DFT results

Crystal  Space group  System  Theory  Remark  Result  observed
MoMnRuZn  F-43m  -  DFT-PBEsol  -  volume 13.2 Å³/atom  -
Cs₆H₂ClF₃  No. 8  -  r2SCAN+D3(BJ)  -  volume 30.5 Å³/atom  -
PtAs  No. 194  -  AM05  -  theoretical band gap 0.00 eV  -
KAlTe₂  No. 84  -  SCAN+rVV10  -  volume 46.5 Å³/atom  -
Cu₃SbS₄  No. 215  P4̄2m-ordered  BLYP  doubtful: a label or description may not fit the structure that was computed  theoretical band gap 0.00 eV  Cu3SbS4 (famatinite, I-42m): band gap = 0.74 eV (298 K)
AgCoCu₂Al₆  No. 156  -  PET-OMat-S (machine-learned potential)  -  elastic constant C44 55.87 GPa; Poisson's ratio (Hill average) 0.269; longitudinal speed of sound in a polycrystal 6.085 km/s; transverse speed of sound in a polycrystal 3.423 km/s; elastic Debye temperature 457.0 K  -
Ca₃Ni₈Ga  No. 160  under 5 GPa  DFT (r2SCAN)  -  volume 13.6 Å³/atom  -
Ga₄SiC₄  No. 186  ε_biax = +1.5% in the (0001) plane  GLLB-SC  -  theoretical smallest direct gap 2.167 eV  -
orthorhombic dichromium boride  -  -  DFT-PBEsol  -  volume 9.1 Å³/atom  Cr2B (I4/mcm): volume = 9.67 Å³/atom (diffraction)
Y₃AuIn₅  No. 189  -  DFT (r2SCAN)  -  energy of formation -0.67 eV/atom  -
Ta₇Cu₆  No. 166  -  rMGGAC  -  density of states within about 0.4 eV of the Fermi level 0.741 states/eV per atom  -
Mg₃HgZn₄S₈  No. 156  -  DFT-PBEsol  -  mean electron mass 0.19 m_e  -
Co₃Ag₂Cu₂  No. 12  -  DFT (LDA)  -  net moment 0.65 μB/atom  -
ScInS₂  No. 166  -  DFT (r2SCAN)  -  hole mass (harmonic mean over directions) 0.292 m_e; shear modulus (Hill average) 29.47 GPa; Young's modulus (Hill average) 74.52 GPa; elastic constant C11 100.1 GPa; elastic constant C12 26.79 GPa  -
MgSnS2  P4/nmm  -  DFT (LDA)  -  mean electron mass 1.78 m_e  -
HfZrIr₂Co₂Cd₂  No. 115  in the unit cell of HfZrIr₂Co₂In₂  PBEsol+DMFT  -  theoretical band gap 0.00 eV  -